With DD-r2SCANH+SOC, we obtain for Li3Tl2Br5 (space group C2/m) (-0.5% biaxial strain in the (001) plane) a calculated band gap of 4.68 eV.
With r2SCAN+rVV10, we obtain for W3Se2Te4 (space group P-6m2) (-2.4% uniaxial strain along [0001]) a calculated band gap of 0.44 eV.
With DD-RSH-CAM+SOC, we obtain for Zn2Ge2P2SbAs (space group P1) (+0.8% biaxial strain in the (001) plane) a calculated band gap of 1.03 eV.
With HSE, we obtain for orthorhombic ZnHgTe2 (space group Pmn21) (under 1 GPa pressure) a calculated band gap of 0.94 eV.
Calculations on Be (space group P63/mmc) (+3.6% shear strain between [0001] and [11-20]) with MN12-SX yield a calculated band gap of 0.00 eV. As measured, unstrained Be (P63/mmc) has a band gap of 0 eV (a metal, no gap).
Calculations on orthorhombic LiCuZn2 (space group Immm) with HSE yield a calculated band gap of 0.00 eV.
Calculations on kotulskite (palladium monotelluride) (biaxial ε_∥ = +2.4%, (10-10) plane) with r2SCAN+D3(BJ)-ATM yield a calculated band gap of 0.00 eV. In the lab, unstrained PdTe (NiAs type, P63/mmc) shows a band gap of 0 eV (a metal, no gap).
Calculations on rhombohedral In4Al4NAs7 (space group R3m) (under 1 GPa pressure) with HISS yield a calculated band gap of 0.36 eV.
Calculations on monoclinic N3SO2F (sulfuryl azide fluoride) (space group Cc) (under 0.5 GPa pressure) with HSE03 yield a calculated band gap of 5.80 eV.
Calculations on monoclinic Pb2CdSeS2 (space group C2/c) with HSE yield a calculated band gap of 1.08 eV.
With r²SCAN, we obtain for trigonal Cd2ZnSe3 (space group P3m1) (fixed Cd2ZnS3 cell) a calculated band gap of 1.42 eV. Experimentally, unstrained Cd2ZnSe3 (alloy, P63mc) has a band gap of 1.99 eV (295 K, photoluminescence).
With PBE0, we obtain for tetragonal Al5P2As3 (space group I-4m2) (fixed Ga5P2As3 cell) a calculated band gap of 2.75 eV.
With r2SCAN+rVV10, we obtain for tetragonal TaVIr2 (space group I-4m2) (fixed TaCoIr2 cell) a calculated band gap of 0.00 eV.
Calculations on GaAl3P4 (space group P3m1) (on the lattice of GaAl3As4) with DD-PBE0 yield a calculated band gap of 2.18 eV.
Calculations on orthorhombic LiFeSeS (space group I212121) with GGA-PBEsol (remark: not the ground state; doubtful) yield a calculated band gap of 0.00 eV.
Calculations on orthorhombic GaAlAsSb (space group Pmc21) (biaxial ε_∥ = -0.5%, (100) plane) with HSE yield a calculated band gap of 0.89 eV.
With BEEF-vdW, we obtain for orthorhombic TaRuRhNi (space group Pmmm) a calculated band gap of 0.00 eV.
With DSH, we obtain for trigonal NaInSe2 (space group P-3m1) a calculated band gap of 2.27 eV.
Calculations on orthorhombic SiO2 (silicon(IV) oxide) (space group Ibam) (biaxial ε_∥ = -1.2%, (010) plane) with HISS yield a calculated band gap of 8.78 eV. Experiment gives unstrained SiO2 (phase not stated) a band gap of 9.0 eV (indirect).
With HSE, we obtain for MoGeAs (space group P4/nmm) (on the lattice of NbGeAs) a calculated band gap of 0.00 eV.
With HISS+SOC, we obtain for orthorhombic Ba6Sr2CaZn3 (space group Cmm2) a calculated band gap of 0.00 eV.
Calculations on cubic CrFe4Pd (space group F-43m) with r2SCAN+rVV10 yield a calculated band gap of 0.00 eV.
With HSE, we obtain for cubic Rb2LiSb (space group F-43m) a calculated band gap of 1.45 eV.
Calculations on trigonal In2AlP3 (space group P-3m1) (biaxial ε_∥ = -3%, (0001) plane) with HSE yield a calculated band gap of 0.00 eV.